Calculated properties

beta-KP2SbSe6, Ca-for-K substitution, 1 in 4 | HSE06 | calculated widest gap near the Fermi level: 2.091 eV | calculated gap between filled and empty levels: 0.000 eV
lead cadmium tin sulfide (Pb2CdSn2S5) (C2/m), neutral S interstitial, 30-atom cell | HSE06 | calculated widest gap near the Fermi level: 0.619 eV | calculated gap between filled and empty levels: 0.619 eV
Sn4TiS9Se (P1), neutral antisite Sn on the S sublattice (site 9 of 9), 30-atom cell | CAM-B3LYP | calculated widest gap near the Fermi level: 2.674 eV | calculated gap between filled and empty levels: 2.674 eV
MgAl2O4 (I41/amd) | rSCAN | calculated widest gap near the Fermi level: 6.186 eV | calculated gap between filled and empty levels: 6.186 eV
chalcopyrite ZnSiP2, Br-for-P substitution, 1 in 16 | DD-r2SCANH | calculated widest gap near the Fermi level: 0.982 eV | calculated gap between filled and empty levels: 0.659 eV [observed: ZnSiP2 (chalcopyrite, I-42d): band gap = 2.1 eV (earlier experiments on single crystals)]
NaH3PNO3 (P63), Cd substituting for Na, 1 in 6 | HSE06 | calculated widest gap near the Fermi level: 4.109 eV | calculated gap between filled and empty levels: 1.257 eV | net spin moment of the cell: 1 μB | largest spin moment on one atom: 0.405 μB
C40 CrSi2 (P6222), Te substituting for Cr, 8.33% Te | HSE06 | calculated widest gap near the Fermi level: 0.541 eV | calculated gap between filled and empty levels: 0.541 eV [observed: undoped CrSi2 (P6222): band gap = 0.35 eV]
In3Al3P5As (Pmm2), neutral P vacancy (site 3 of 5), 24-atom cell | PBEsol | calculated widest gap near the Fermi level: 0.396 eV | calculated gap between filled and empty levels: 0.000 eV
Bi2O2Te (I4/mmm), In-for-Bi substitution, 10% In | HSE06 | calculated widest gap near the Fermi level: 0.461 eV | calculated gap between filled and empty levels: 0.461 eV
strontium aluminum molybdenum oxide (Sr3Al2MoO9) (P-3m1), neutral O vacancy (next to 1 Al and 1 Mo), 45-atom cell | DD-r2SCANH | calculated widest gap near the Fermi level: 1.240 eV | calculated gap between filled and empty levels: 1.149 eV | net spin moment of the cell: 2 μB | largest spin moment on one atom: 0.552 μB
MgBeSi2P4 (I-4), Ga substituting for Si (site 1 of 2), 1 in 10 | HSE06 (remark: doubtful: the cells may be in different spin or electronic states, so their differences needn't come from the stated change) | calculated widest gap near the Fermi level: 1.884 eV
alpha-MoNiO4 (C2/m) | LDA+U | calculated widest gap near the Fermi level: 2.881 eV | calculated gap between filled and empty levels: 2.881 eV [observed: optical gap = 2.81 eV (powder, UV-Vis diffuse reflectance)]
Cd3HgSeTe3 (P1) | HSE06 | calculated widest gap near the Fermi level: 0.794 eV | calculated gap between filled and empty levels: 0.794 eV
ZnWO4 (P2/c), Bi substituting for W, 1 in 8 | BEEF-vdW | calculated widest gap near the Fermi level: 2.152 eV | calculated gap between filled and empty levels: 0.000 eV
Na3BrI2 (Immm), neutral antisite I on the Br sublattice, 30-atom cell | M11 | calculated widest gap near the Fermi level: 9.437 eV | calculated gap between filled and empty levels: 9.437 eV
gallium aluminum arsenide (GaAlAs2) (Pm) | HSE06 | calculated widest gap near the Fermi level: 2.030 eV | calculated gap between filled and empty levels: 2.030 eV
Rb2FeSe2O6 (R-3m), neutral Se vacancy, 44-atom cell | PBEsol (remark: doubtful: the moment doesn't fit the electron count, so bands are partly filled on this k-mesh) | calculated widest gap near the Fermi level: 0.567 eV | calculated gap between filled and empty levels: 0.000 eV
2H-NiBaO3, Ge-for-O substitution, 1 in 18 | PBEsol+U | calculated widest gap near the Fermi level: 0.240 eV | calculated gap between filled and empty levels: 0.240 eV
AlIn4P4As (I-4m2) | HSE06 | calculated widest gap near the Fermi level: 1.489 eV | calculated gap between filled and empty levels: 1.489 eV
AsS2, neutral S vacancy (next to 2 As) in a sheet, 30-atom cell | HSE06 | calculated widest gap near the Fermi level: 2.497 eV | calculated gap between filled and empty levels: 2.497 eV
tavorite-type FeLiSO4F, vanadium-for-S substitution, 1 in 4 | HISS (remark: doubtful) | calculated widest gap near the Fermi level: 1.210 eV
RbC3O3 (C2/m), neutral Rb vacancy, 28-atom cell | r2SCAN+D4 | calculated widest gap near the Fermi level: 0.938 eV | calculated gap between filled and empty levels: 0.191 eV
Ti2Pd2InSb (Fdd2), Sn substituting for In, 1 in 4 | PBEsol | calculated widest gap near the Fermi level: 0.484 eV | calculated gap between filled and empty levels: 0.000 eV
orthorhombic InS | optB86b-vdW | calculated widest gap near the Fermi level: 0.823 eV | calculated gap between filled and empty levels: 0.823 eV [observed: band gap = 2.11 eV (orthorhombic, single crystal, 10 K, optical absorption)]
Hg3SSeTe (Imm2), neutral Hg vacancy (next to 2 Se and 2 Te), 30-atom cell | HISS | calculated widest gap near the Fermi level: 0.854 eV | calculated gap between filled and empty levels: 0.854 eV
sodium strontium lanthanum fluoride (NaSrLaF6) (P3), O-for-F substitution (next to 8 F, 1 La, 1 Na and 2 Sr), 5.56% O | DD-r2SCANH (remark: doubtful) | calculated widest gap near the Fermi level: 7.591 eV
MgC2O4 (P21/c), neutral Cu interstitial, 28-atom cell | HSE06 (remark: doubtful) | calculated widest gap near the Fermi level: 2.558 eV
calcium gallium oxide (CaGa4O7) (C2/c), Nb-for-Ca substitution, 1 in 4 | PBEsol (remark: doubtful: the moment doesn't fit the electron count, so bands are partly filled on this k-mesh) | calculated widest gap near the Fermi level: 2.521 eV | calculated gap between filled and empty levels: 0.000 eV
scandium hafnium niobium oxide (ScHf2NbO8) (I-4) | r2SCAN+D3(BJ)-ATM | calculated widest gap near the Fermi level: 3.690 eV | calculated gap between filled and empty levels: 3.690 eV
barium copper oxide (BaCu2O2) (I4_1/amd), Re-for-Cu substitution, 1 in 12 | HSE06 (remark: doubtful: the cell isn't fully relaxed) | calculated widest gap near the Fermi level: 1.201 eV | calculated gap between filled and empty levels: 1.201 eV
Cu2SrB2O6 (I4/mcm), Al-for-B substitution, 1 in 8 | PBEsol (remark: not the ground state; doubtful) | calculated widest gap near the Fermi level: 1.035 eV
BaNa2SiSe4 (I-42m), neutral antisite Se on the Na sublattice, 32-atom cell | HSE06 | calculated widest gap near the Fermi level: 1.149 eV | calculated gap between filled and empty levels: 0.000 eV | net spin moment of the cell: 1 μB | largest spin moment on one atom: 0.552 μB